Compound & Symmetry & Case & Method & Remark & Result & observed \\
\hline
NbSe$_{2}$ & - & two-dimensional crystal & DFT (PBE) & - & DOS within ~0.2 eV of E$_{F}$ 0.705 states/eV per atom & - \\
TaSi & Cmmm & - & DFT (PBEsol) & - & DOS within ~0.2 eV of E$_{F}$ 0.408 states/eV per atom; mean Fermi velocity ⟨v$_{F}$⟩ 8.354 10⁵ m/s; Voigt–Reuss–Hill shear modulus 92.12 GPa; Hill Young's modulus E$_{H}$ 238.5 GPa & - \\
NiPt & Pm$\bar{3}$m & constrained to the NiHg lattice & DFT (PBE) & - & DOS within ~0.2 eV of E$_{F}$ 1.579 states/eV per atom; spin polarization around the Fermi energy -77.22 %; largest on-site spin moment 0.936 Bohr magnetons & unstrained Ni0.5Pt0.5 (alloy, Fm-3m): ordered moment 0.28 μB (for Ni, magnetic diffuse neutron scattering) \\
IrO$_{2}$ & P4$_{2}$/mnm & - & DFT-LDA & - & DOS within ~0.2 eV of E$_{F}$ 0.447 states/eV per atom & - \\
B2 CoFe & Pm-3m & at 3 GPa & DFT-LDA & - & DOS within ~0.2 eV of E$_{F}$ 0.899 states/eV per atom; spin polarization around the Fermi energy -68.52 %; largest on-site spin moment 2.516 Bohr magnetons & CoFe (ordered CsCl type, Pm-3m) at ambient pressure: ordered moment 3.05 μB (for Fe, approximate) \\
bcc Ni & - & - & DFT (PBEsol) & - & DOS within ~0.2 eV of E$_{F}$ 1.707 states/eV per atom; mean Fermi velocity ⟨v$_{F}$⟩ 2.582 10⁵ m/s; spin polarization around the Fermi energy -66.39 %; largest on-site spin moment 0.576 Bohr magnetons; structural energy difference ΔE relative to the fcc phase 107.8 meV atom⁻¹ & Ni (Fm-3m): ordered moment 0.6 μB (for Ni, reduced to saturation at 0 K) \\
AgY$_{2}$Ge$_{2}$ & P4/mbm & -1% (100) biaxial strain & DFT (PBEsol) & doubtful: the average over energy may be far from the value at the Fermi level itself, and can even change the other way & DOS within ~0.2 eV of E$_{F}$ 0.510 states/eV per atom & - \\
NiAgIn & P3m1 & - & DFT (PBEsol) & - & DOS within ~0.2 eV of E$_{F}$ 0.494 states/eV per atom & - \\
HfZrPtP & P2$_{1}$/m & - & DFT (PBEsol) & - & DOS within ~0.2 eV of E$_{F}$ 0.484 states/eV per atom & - \\
AgNi & P4/mmm & +2.4% uniaxial strain along [001] & LDA (VWN) & - & DOS within ~0.2 eV of E$_{F}$ 1.486 states/eV per atom; mean Fermi velocity ⟨v$_{F}$⟩ 2.522 10⁵ m/s; spin polarization around the Fermi energy -45.86 %; largest on-site spin moment 0.238 Bohr magnetons & - \\
dyscrasite (Ag$_{3}$Sb) & Pmm2 & under biaxial strain of +1% in the (001) plane, other dimensions fixed & DFT (PBEsol) & - & DOS within ~0.2 eV of E$_{F}$ 0.279 states/eV per atom; mean biaxial stress (tension positive) 2.025 GPa & - \\
MnPtNiGa & F$\bar{4}$3m & - & r2SCAN meta-GGA & - & DOS within ~0.2 eV of E$_{F}$ 0.629 states/eV per atom; mean Fermi velocity ⟨v$_{F}$⟩ 4.911 10⁵ m/s; spin polarization around the Fermi energy -44.80 %; largest on-site spin moment 3.927 Bohr magnetons & - \\
ZrCoGe$_{2}$Si$_{2}$ & C2 & - & r2SCAN+rVV10 & - & DOS within ~0.2 eV of E$_{F}$ 0.586 states/eV per atom & - \\
MnFeNi$_{6}$ & P4/mmm & under biaxial strain of +1% in the (001) plane, other dimensions fixed & DFT (PBEsol) & - & DOS within ~0.2 eV of E$_{F}$ 0.774 states/eV per atom; spin polarization around the Fermi energy -33.30 %; largest on-site spin moment 3.280 Bohr magnetons; strain energy 2.935 meV atom⁻¹; mean biaxial stress (tension positive) 4.409 GPa & - \\
IrCuAl$_{3}$ & P3m1 & - & LAK & - & DOS within ~0.2 eV of E$_{F}$ 0.192 states/eV per atom & - \\
Zr2WTiSi4 & Pm & -2.4% uniaxial strain along [100], other dimensions held & RPBE & - & DOS within ~0.2 eV of E$_{F}$ 0.541 states/eV per atom & - \\
ordered Sn$_{0.25}$Ge$_{0.375}$Si$_{0.375}$ & Cm & -0.5% uniaxial deformation along [100] & vdW-DF2 & - & DOS within ~0.2 eV of E$_{F}$ 0.062 states/eV per atom; strain energy 0.199 meV atom⁻¹; σ (uniaxial, tension positive) -0.485 GPa & - \\
Li$_{3}$Mn$_{2}$Zn$_{3}$ & P4mm & - & DFT-LDA & - & DOS within ~0.2 eV of E$_{F}$ 0.745 states/eV per atom; spin polarization around the Fermi energy -47.70 %; largest on-site spin moment 3.585 Bohr magnetons & - \\
LaB$_{6}$ & Pm$\bar{3}$m & - & optB88-vdW & - & DOS within ~0.2 eV of E$_{F}$ 0.124 states/eV per atom; Voigt–Reuss–Hill shear modulus 127.8 GPa; Hill Young's modulus E$_{H}$ 307.9 GPa; elastic modulus C$_{11}$ 461.3 GPa; elastic modulus C$_{12}$ 29.48 GPa; elastic modulus C$_{44}$ 88.74 GPa & Young's modulus 479 GPa (CaB6 type), C11 474 GPa (single crystal, 200 K, ultrasonic), C12 18.2 GPa (single crystal, 300 K, sound velocity), C44 84 GPa (single crystal, 200 K, ultrasonic) \\
TaTe$_{2}$ & R$\bar{3}$m & -3% uniaxial deformation along [11$\bar{2}$0] & PBE+D3(BJ) & - & DOS within ~0.2 eV of E$_{F}$ 0.670 states/eV per atom; mean Fermi velocity ⟨v$_{F}$⟩ 4.822 10⁵ m/s; strain energy 6.683 meV atom⁻¹; σ (uniaxial, tension positive) -2.880 GPa & - \\
ordered Ta$_{0.5}$Nb$_{0.5}$P & Pmm2 & - & LDA (VWN) & - & DOS within ~0.2 eV of E$_{F}$ 0.214 states/eV per atom & - \\
SnSTe & - & sheet & DFT (PBE) & - & DOS within ~0.2 eV of E$_{F}$ 0.208 states/eV per atom & - \\
ordered Sn$_{0.25}$Ge$_{0.75}$ & P3m1 & - & DFT (PBEsol) & - & DOS within ~0.2 eV of E$_{F}$ 0.096 states/eV per atom & - \\
FeB-type HfSi & - & shear strain of +4.5% between the [010] and [100] directions & DFT-LDA & - & DOS within ~0.2 eV of E$_{F}$ 0.225 states/eV per atom; strain energy 17.09 meV atom⁻¹; shear stress τ 7.422 GPa & - \\
RuRhCo$_{2}$ & P3m1 & under biaxial strain of +1.5% in the (0001) plane, other dimensions fixed & DFT (PBE) & - & DOS within ~0.2 eV of E$_{F}$ 1.085 states/eV per atom; mean Fermi velocity ⟨v$_{F}$⟩ 3.519 10⁵ m/s; spin polarization around the Fermi energy -12.23 %; largest on-site spin moment 1.804 Bohr magnetons & - \\
SrLaCuO$_{4}$ & I4mm & - & r2SCAN meta-GGA & - & DOS within ~0.2 eV of E$_{F}$ 0.260 states/eV per atom & - \\
WReS$_{2}$Se$_{2}$ & - & two-dimensional crystal & DFT (PBE) & - & DOS within ~0.2 eV of E$_{F}$ 0.485 states/eV per atom & - \\
SnTiTe$_{4}$ & P$\bar{3}$m1 & - & optB88-vdW & - & DOS within ~0.2 eV of E$_{F}$ 0.536 states/eV per atom & - \\
TiSnSSe$_{3}$ & - & two-dimensional crystal, +3% uniaxial strain along the shortest lattice vector & r2SCAN meta-GGA & - & DOS within ~0.2 eV of E$_{F}$ 0.184 states/eV per atom; strain energy 5.266 meV atom⁻¹; σ$_{2D}$ (uniaxial, tensile positive) 1.429 N/m & - \\
La$_{2}$NiTiO$_{6}$ & P4/mmm & - & RPBE & - & DOS within ~0.2 eV of E$_{F}$ 0.173 states/eV per atom; spin polarization around the Fermi energy 8.18 % & - \\
ordered Ge$_{0.5}$Si$_{0.5}$P & Cm & +4.5% (010) biaxial strain & WC & - & DOS within ~0.2 eV of E$_{F}$ 0.214 states/eV per atom; mean Fermi velocity ⟨v$_{F}$⟩ 11.91 10⁵ m/s & - \\
BiTaSe$_{4}$ & - & two-dimensional crystal, uniaxially strained in-plane by -1%, normal to a shortest lattice vector & DFT (PBEsol) & - & DOS within ~0.2 eV of E$_{F}$ 0.323 states/eV per atom; strain energy 0.840 meV atom⁻¹; σ$_{2D}$ (uniaxial, tensile positive) -0.588 N/m & - \\